## Ca4Au2AsP (P2/m)
PBEsol results
remark: without LO-TO splitting
highest zone-center phonon: 257 cm-1

## Pb2Si3C4Ge (I-4m2)
revTPSS results
remark: doubtful: it includes the strain energy of another functional's geometry
formation energy: 0.67 eV/atom

## Ca4AsSeSCl (I-4m2)
r²SCAN results
density: 3.144 g/cm³
mean distance to the nearest neighbour: 2.872 Å
lattice constant a: 5.834 Å
lattice constant c: 11.85 Å
mean distance from S to its 6 nearest neighbours: 2.909 Å
mean distance from Se to its 6 nearest neighbours: 2.959 Å

## Na2TaNbO6 (Imm2)
SOGGA results
remark: doubtful: it includes the strain energy of another functional's geometry
formation energy: -2.58 eV/atom

## PtNi3 (R-3m), +3% [1-100]/[0001] shear strain
HISS results
remark: doubtful: the cell isn't fully relaxed
calculated band gap: 0.00 eV

## AlB2-type CaSi2 (P6/mmm)
SevenNet-0 (machine-learned potential) results
remark: without LO-TO splitting
highest zone-center phonon: 273 cm-1
expt.: CaSi2 (layered Zintl phase, R-3m): highest zone-centre phonon = 415 cm⁻¹ (powder, Raman spectroscopy)

## alpha′-Ag3In (Pm-3m)
PBEsol results
volume: 17.7 Å³/atom
expt.: volume = 17.79 Å³/atom (diffraction)

## V3Te4 (P63/m)
HSE06 results
remark: without LO-TO splitting
highest zone-center phonon: 324 cm-1

## Ti2NiAu (P4mm), +1.2% (100) biaxial strain
PBEsol results
density of states within about 0.2 eV of the Fermi level: 0.759 states/eV per atom
mean Fermi velocity: 2.891 10⁵ m/s
energy relative to the unstrained cell: 2.335 meV/atom
mean in-plane stress, positive in tension: 2.097 GPa

## CdSiN2 (I-42d)
PET-OMAD-S+D3(BJ) (machine-learned potential) results
volume: 11.5 Å³/atom

## Cu2Ir (Cmcm)
HSE06 results
density of states within about 0.2 eV of the Fermi level: 0.531 states/eV per atom

## TiSiO4 (Cmmm), +3% shear strain between [010] and [001]
PET-MAD-S 1.6 (machine-learned potential) results
mean lattice thermal conductivity at 300 K: 22.15 W/(m K)
mean lattice thermal conductivity at 300 K with a single isotope of each element: 22.32 W/(m K)

## TiVC2 (P-6m2)
r²SCAN results
density of states within about 0.2 eV of the Fermi level: 0.342 states/eV per atom
mean Fermi velocity: 4.518 10⁵ m/s

## ScGa2Al2N5 (R3m), -1% (0001) biaxial strain
rev-vdW-DF2 results
calculated smallest direct gap: 2.652 eV

## PoTe3Se8 (P2/m)
r2SCAN+D3(BJ) results
remark: doubtful: the gap is so narrow that the bands may be inverted
electron effective mass: 0.09 m_e

## Zr2PdCu3In2 (P-4m2)
HSE06 results
remark: doubtful: it includes the strain energy of another functional's geometry
formation energy: -0.47 eV/atom